Simulation summary

Formula, Symmetry, Theory, Remark, Result, lab value
BaMg30B42, P-62m, r²SCAN, -, density 2.46 g/cm³; energy above competing phases 37 meV/atom; cohesive energy 4.44 eV/atom; states at Fermi level 0.27 per eV per atom, -
LiAl5Sb4Te2, "C2, monoclinic", r2SCAN+rVV10, -, volume 29.2 Å³ per atom, -
Tl4TiO4, I-4, r2SCAN+rVV10, -, volume 20.6 Å³ per atom, -
intermetallic ScAu2Al, "Fm-3m, cubic", LDA, -, net magnetic moment 0.00 μB per atom, -
intermetallic Na2Y2Hg3, "P4/mmm, tetragonal", r2SCAN+rVV10, -, density 7.49 g/cm³; energy above competing phases 21 meV/atom; cohesive energy 2.29 eV/atom; states at Fermi level 0.49 per eV per atom, -
Mg2ZnBeTe4, Pc, a search for surface states (r2SCAN+rVV10), may differ on a face or cut of like energy, calculated reach of empty surface states into the gap 0.21 eV; calculated reach of filled surface states into the gap 0.00 eV; calculated part of the gap that surface states fill 0.21 eV, -
TiTe2 (titanium ditelluride), "P-31c, trigonal", r2SCAN+rVV10, -, volume 29.0 Å³ per atom, TiTe2 (P-3m1): volume = 26.76 Å³/atom (diffraction)
CsSc2ZrSbTe3, "R3m, rhombohedral", r²SCAN, -, volume 30.9 Å³ per atom, -